Calculated properties

| formula | symmetry | case | experiment | functional | remark | theoretical energy band gap [eV] |
|---|---|---|---|---|---|---|
| Cd3Hg2S2Te3 | Cm | (010) facet, film thickness 4.4 Å | - | DFT-PBEsol | - | 1.68 |
| Y2PdAuAl4 | Amm2 | (010) facet, film thickness 8.7 Å | - | DFT-PBEsol | - | 0.00 |
| SnSiGe2 | Imm2 | (110) facet, slab thickness 11.8 Å, H-passivated | - | hybrid DFT (HSE06) | - | 1.54 |
| YbGa | Pm-3m | (110) facet, film thickness 12.4 Å | - | hybrid DFT (HSE06) | 4f levels left out | 0.00 |
| ceria (CeO2) | - | - | band gap 3.23 eV (fluorite, diffuse reflectance) | DFT (r2SCAN) | - | 2.20 |
| BaCu2Al | P63/mmc | (10-10) facet, film thickness 11.1 Å | - | hybrid DFT (HSE06) | - | 0.00 |
| Li2SiGe3As6 | P1 | - | - | hybrid DFT (HSE06) | doubtful | 0.46 |
| VCrMnGe | F-43m | (110) surface, 6.1 Å film | - | r2SCAN+rVV10 | doubtful | 0.00 |
| YScGa | - | (100) film, about 8 Å thick (on the ordered crystal's own axes) | - | DFT (LDA) | - | 0.00 |
| Sr4Pb4SiGe3 | Pm | - | - | hybrid DFT (HSE06) | - | 0.00 |
| V2In | I4/mmm | (110) facet, film thickness 4.5 Å | - | DFT-PBEsol | - | 0.00 |
| Ca5Ag | P4/mmm | (110) surface, 10.7 Å film | - | HISS+SOC | - | 0.00 |
| SiGe2N4 | P21/m | - | - | DFT (r2SCAN) | - | 3.43 |
| BaCF | C2/m | (010) facet, film thickness 6.5 Å | - | hybrid DFT (HSE06) | - | 3.94 |
| TiRh2 | - | (010)-cut slab, approximately 12 Å thick, with Ta on the outermost Ti sites | - | hybrid DFT (HSE06) | - | 0.00 |
| MgPt2Si2 | C2/m | (010) surface, 13.7 Å film | - | EV93 | - | 0.00 |
| ZrPtPdIn | F-43m | (110) facet, film thickness 9.3 Å | - | HSE12+SOC | - | 0.00 |
| Tl2PdHgCl6 | C2/m | (010) facet, film thickness 10.2 Å | - | hybrid DFT (HSE06) | - | 2.97 |
| HfO2 (hafnium oxide) | - | (100)-cut slab, approximately 7 Å thick, with Se on the outermost O sites | - | rev-vdW-DF2 | - | 0.00 |
| BaGdO3 | R-3c | (10-10) facet, film thickness 5.3 Å | - | HSE12s | - | 2.04 |
| TiNiAl2 | P4/mmm | (110) facet, film thickness 10.0 Å | - | hybrid DFT (HSE06) | - | 0.00 |
| In2GaAl2Sb5 | I-4m2 | (100) facet, film thickness 6.7 Å | - | HSEsol | - | 0.54 |
| CoNiAs | F-43m | (110) facet, film thickness 7.6 Å | - | r2SCAN+rVV10 | - | 0.00 |
| MnFe3 | I4/mmm | (100) surface, 3.4 Å film | - | PBEsol+DMFT | - | 0.00 |
| Ca2RhZn3 | - | (10-10)-cut slab, approximately 9 Å thick, indexed in the ordered unit cell, with Sr on the outermost Ca sites | - | hybrid DFT (HSE06) | - | 0.00 |
| Cs2PbCl2At2 | I4/mmm | - | - | HSEsol | - | 3.01 |
| In2TeSe | P-3m1 | sheet, 2 layers | - | rMS-RPBEl | - | 1.11 |
| LiNbOsSn | F-43m | (110) surface, 13.4 Å film | - | DFT (r2SCAN) | - | 0.00 |
| CaNi2In2 | I4/mmm | (100) facet, film thickness 8.6 Å | - | DFT-PBEsol | - | 0.00 |
| CaAg2Zn2 | I4/mmm | (100) surface, 4.1 Å film | - | hybrid DFT (HSE06) | - | 0.00 |
| TiCo | Pnma | (100) facet, film thickness 10.4 Å | bulk TiCo (Pm-3m): band gap 0 eV (a metal, no gap) | r2SCAN+rVV10 | - | 0.00 |
| ZnPbF6 | R-3 | (10-10) surface, 4.6 Å film | - | vdW-DF3-opt2 | - | 0.40 |